DFT results

Task: estimate the HSE06 result for Cs3AgO (P63/mmc).
Answer: calculated band-gap energy 2.20 eV

Q: What does HSE06 give for Bi4O7 (Pna21)?
A: The calculated band-gap energy is 2.28 eV.
In the lab, Bi4O7 (P-1) shows a band gap of 1.89 eV (optical gap quoted from earlier work).

Q: What does HSE06 give for Bi2TaO4(AsO4) (I-4, no. 82)?
A: The calculated band-gap energy is 4.61 eV.

Q: What does HSE06 give for LiCuMoO4 (I-4, no. 82)?
A: The calculated band-gap energy is 2.92 eV.

Q: What does HSE06+D3 give for LaIn2I5 (Amm2)?
A: The calculated band-gap energy is 1.19 eV.

Task: estimate the HSE06 result for TeF4 (P212121, no. 19).
Answer: calculated band-gap energy 5.67 eV

Q: What does G0W0 with spin-orbit coupling give for KAgO (I4/mmm, no. 139)?
A: The calculated band-gap energy is 3.19 eV.

Task: estimate the HSE06 result for In2(NO2)Cl5 (C2, no. 5).
Answer: calculated band-gap energy 4.51 eV